Simulation summary

DFT-r2SCAN run on LiAg (R-3m) finished: ρab (phonon-limited, 300 K) = 5.175 μΩ-cm, phonon-induced electrical resistivity in the c direction at 300 K = 8.105 μΩ-cm, electron-phonon mass enhancement parameter λ = 0.318, electronic mean free path at T = 300 K = 15.97 nm
HSE12s run on Ca₂Ag₃ (#71) finished: density of electronic states g(E) within roughly 0.2 eV on either side of the Fermi level = 0.433 states/eV per atom
DFT-HSE06 run on Sr₂ScO₃Cl (#129), -1.5% uniaxial strain along [110] finished: calculated min. direct gap = 5.721 eV
DFT-PBEsol run on Sr₂OsO₆ (#147) (remark: doubtful) finished: static k value = 27.6
MACE-MPA-0 (machine-learned potential) run on NaLiZnSe₂ (#156) finished: elastic stiffness constant C44 = 12.72 GPa, ν_VRH = 0.269, polycrystalline longitudinal sound velocity = 3.778 km/s, transverse acoustic velocity vT in polycrystalline form = 2.124 km/s, Debye characteristic temperature from elastic data = 252.1 K
DFT-PBEsol run on Mg₃HgSSe₃ (#38) (remark: doubtful) finished: average high-frequency dielectric constant = 5.897, directionally averaged long-wavelength refractive index = 2.429
PBEsol+DMFT run on YPd₂In (#225) finished: largest local d moment surviving at long times in the paramagnet = 0.017 μ_B, largest instantaneous d-electron local moment = 0.717 μ_B, quasiparticle mass enhancement = 1.010
DFT-HSE06 run on CuAuSn (I4/mmm) finished: calculated E_gap = 0.00 eV
DFT-r2SCAN run on Ba₃Ti₂S₆ (#139), +1% biaxial strain in the (001) plane (remark: doubtful) finished: total energy per atom referenced to zero strain = 2.111 meV per atom, average in-plane normal stress (+ tensile, − compressive) = 1.287 GPa
DFT-PBEsol run on Co₄Si₃Ge₅ (#215) finished: calculated E_gap = 0.00 eV
PBE0 run on Cu₂InGaTe₄ (#82), +2.25% biaxial strain in the (110) plane, other dimensions held finished: calculated E_gap = 1.47 eV; vs experiment: Cu2InGaTe4 (alloy, I-42d): band gap 1.27 eV (film, optical absorption)
r2SCAN+rVV10 run on Pd6Au2Mg3Cd (I4mm) finished: formation energy = -0.50 eV atom⁻¹
DFT-PBEsol run on CsCl-type cobalt monosilicide (#221), -1.5% biaxial strain in the (001) plane finished: magnetic moment = 0.24 μB/atom
DFT-HSE06 run on Cu₂Ga₂Se₃S (#5), at 1 GPa finished: calculated min. direct gap = 1.609 eV; vs experiment: CuGaS0.5Se1.5 (alloy, I-42d) at ambient pressure: band gap 1.87 eV (experimental value quoted from Samanta)
PET-MAD-S 1.6 (machine-learned potential) run on orthorhombic caesium lead bromide (#62) finished: average volume per atom = 38.5 Å3/atom; vs experiment: volume 39.66 Å³/atom (293 K, diffraction)
DFT-r2SCAN run on Fe3GaSn2 (P6/mmm) finished: formation energy = 0.00 eV atom⁻¹
TM run on CdHgZn₂S₄ (#156) finished: hole effective mass mh* harmonically averaged over directions = 0.365 m_e
DFT-r2SCAN run on Mg₂SeTe (#122), -1.5% biaxial strain in the (100) plane finished: average volume per atom = 29.4 Å3/atom
DFT-HSE06 run on ZnAl₄Sb₄S (#160), +2.25% shear strain between [0001] and [1-100] finished: average nearest-neighbor distance = 2.558 Å, shortest Zn–neighbor distance in the first coordination shell = 2.573 Å, maximum first-shell bond length around zinc = 2.627 Å
SevenNet-0 (machine-learned potential) run on In₅NAs₃Sb (#160), at 2 GPa finished: lowest Γ-point phonon frequency excluding acoustic modes (imaginary reported as negative) = 16.85 cm^-1
DFT-r2SCAN run on Mg2Cd3SeS4 (Cm) finished: polycrystalline longitudinal sound velocity = 4.553 km/s, transverse acoustic velocity vT in polycrystalline form = 2.135 km/s, Debye characteristic temperature from elastic data = 244.9 K
HISS run on La₂PdCuGe₂ (#187), +1.6% uniaxial strain along [1-100] finished: calculated E_gap = 0.00 eV
r2SCAN-L run on ZnTa3B8 (P6/mmm) finished: average volume per atom = 9.3 Å3/atom
DD-RSH-CAM run on BSiPN4 (R3) finished: calculated min. direct gap = 7.511 eV